Simulation summary

Experimentally, CoAl (Pm-3m) has a Debye temperature of 630 K (calorimetric, adiabatic low-temperature calorimetry).
Q: What does r²SCAN give for β-cobalt aluminide?
A: The elastic Debye temperature is 673.3 K.

Task: estimate the LDA result for Li3BrI2 in Imm2, #44.
Answer: elastic Debye temperature 127.0 K

Q: What does PBEsol give for Ga2ZnTi in P4/mmm, #123?
A: The elastic Debye temperature is 436.9 K.

Task: estimate the PBEsol result for Zn2Cd3MgSe6 in P3m1, #156.
Answer: elastic Debye temperature 206.6 K

Task: estimate the PBEsol result for CoNiZrHf in F-43m, #216 (in the unit cell of HfZrRuCo).
Answer: elastic Debye temperature 259.5 K

Task: estimate the r²SCAN result for Pd2AuAl in P4/mmm.
Answer: elastic Debye temperature 275.2 K

Q: What does PBEsol give for Pd4Zr2HfGe2Si2 in Immm, #71?
A: The elastic Debye temperature is 396.4 K.

Task: estimate the SevenNet-0 (machine-learned potential) result for Ga4Al3P3As4 in Imm2.
Answer: elastic Debye temperature 332.7 K